{"formula": "La2ReO5", "sg": "P4/n", "xc": "DFT-PBEsol", "remark": "without LO-TO splitting", "highest zone-center phonon frequency [cm⁻¹]": 749}
{"formula": "ZrTiO4", "sg": "Pmmn", "xc": "DFT-r2SCAN", "mean electron effective mass [electron masses]": 1.03}
{"formula": "HfSnS4", "sg": "P4/mmm", "case": "at 1 GPa", "xc": "DFT-PBEsol", "density of states within about 0.2 eV of the Fermi level [states/eV per atom]": 0.524}
{"formula": "HfPtSe4", "sg": "P21/m, monoclinic", "xc": "DFT-HSE06", "calculated smallest direct gap [eV]": 1.174}
{"formula": "KLaHf2O6", "sg": "Fm-3m", "case": "at 3 GPa", "xc": "HSE06@PBE", "calculated smallest direct gap [eV]": 4.966}
{"formula": "In2GaAlO6", "sg": "P-6m2, hexagonal", "case": "+2% (0001) biaxial strain, out-of-plane dimension fixed", "xc": "DFT-PBEsol", "calculated band gap [eV]": 1.32}
{"formula": "cubic Li3Bi", "xc": "MACE-MPA-0 (machine-learned potential)", "remark": "without LO-TO splitting", "highest zone-center phonon frequency [cm⁻¹]": 320}
{"formula": "Si8Ge3C3Sn2", "sg": "P3m1", "case": "+1% uniaxial strain along [0001]", "xc": "DFT-PBE", "lattice constant a [Å]": 3.711, "lattice constant c [Å]": 25.38, "density [g/cm³]": 3.929, "mean distance to the nearest neighbour [Å]": 2.204, "shortest distance from C to its first shell of neighbours [Å]": 1.890, "longest distance from C to its first shell of neighbours [Å]": 2.237}
{"formula": "Sn2GeSi", "sg": "P-4m2, tetragonal", "case": "under an applied pressure of 4.5 GPa", "xc": "PET-MAD-S 1.6 (machine-learned potential)", "remark": "without LO-TO splitting", "highest zone-center phonon frequency [cm⁻¹]": 359}
{"formula": "Lu8Te", "sg": "P-62m, hexagonal", "case": "under uniaxial strain of -1% in the [11-20] direction", "measured": "unstrained Lu8Te (P-62m): volume = 28.74 Å³/atom (diffraction)", "xc": "PET-OMat-S (machine-learned potential)", "volume [Å³ per atom]": 28.7}
{"formula": "K3TaO8", "sg": "I-42m, tetragonal", "case": "+1.5% isotropic strain within the (001) plane", "xc": "r²SCAN+D3(BJ)-ATM", "mean electron effective mass [electron masses]": 1.48}
{"formula": "WMoS2Se2", "sg": "P-6m2, hexagonal", "case": "under uniaxial strain of +2% in the [1-100] direction", "measured": "WMoS2Se2 (alloy, P63/mmc): optical gap = 1.74 eV (nanostructure, UV-Vis absorbance)", "xc": "PBE+D3(BJ)", "calculated smallest direct gap [eV]": 1.043}
{"formula": "InAu3O2", "sg": "Pmma", "case": "+2.25% uniaxial strain along [001]", "xc": "DFT-PBEsol", "volume [Å³ per atom]": 18.7}
{"formula": "Sn2GeSi3N8", "sg": "Pm, monoclinic", "case": "+3.6% (001) biaxial strain, out-of-plane dimension fixed", "xc": "DFT-PBEsol", "calculated band gap [eV]": 1.40}
{"formula": "InGa3Al2Sb6", "sg": "Cm, monoclinic", "case": "under uniaxial strain of -0.8% in the [010] direction", "xc": "DFT-PBEsol", "longest distance from Sb to its first shell of neighbours [Å]": 2.789, "mean transverse strain [%]": 0.201}
{"formula": "Li4AgF5", "sg": "R-3m, rhombohedral", "xc": "DFT-PBE", "volume [Å³ per atom]": 9.6}